Calculated properties

hexagonal SnIn2Pt6Sb (space group #187) | SevenNet-0 (machine-learned potential) | volume: 19.7 Å³/atom
monoclinic MoLi2Na2O4 (space group #12) | PBEsol | volume: 11.4 Å³/atom
N (space group C2/m), at 0.5 GPa | HSE06+D3 | volume: 19.5 Å³/atom
hexagonal Al3Zn2CoY3 (space group #189) | r2SCAN | volume: 19.5 Å³/atom
monoclinic PbHgSSe (space group #10), at a pressure of 6 GPa | PBEsol | volume: 22.4 Å³/atom
tetragonal Zn6AuMn (space group #123), alternating spin-up and spin-down (100) planes | PBEsol | volume: 13.9 Å³/atom
Li2PtH6 (space group Fm-3m) | PBEsol | volume: 8.0 Å³/atom
rhombohedral CrTi3N4 (space group #166) | SevenNet-0 (machine-learned potential) | volume: 9.6 Å³/atom
Co2PdSiO4 (space group Fmm2) | PBEsol | volume: 11.3 Å³/atom
orthorhombic Ni3Ti (space group #59), at a pressure of 5 GPa | PET-MAD-S 1.6 (machine-learned potential) | volume: 11.2 Å³/atom [observed: Ni3Ti (P63/mmc) at ambient pressure: volume = 11.67 Å³/atom (diffraction)]
tetragonal Ga2NiMn (space group #123) | MACE-MPA-0 (machine-learned potential) (remark: doubtful: it relaxed to a cell whose proportions differ from the given one's by over 8%) | volume: 13.2 Å³/atom
cubic CdPb3S4 (space group #215) | AM05 | volume: 33.2 Å³/atom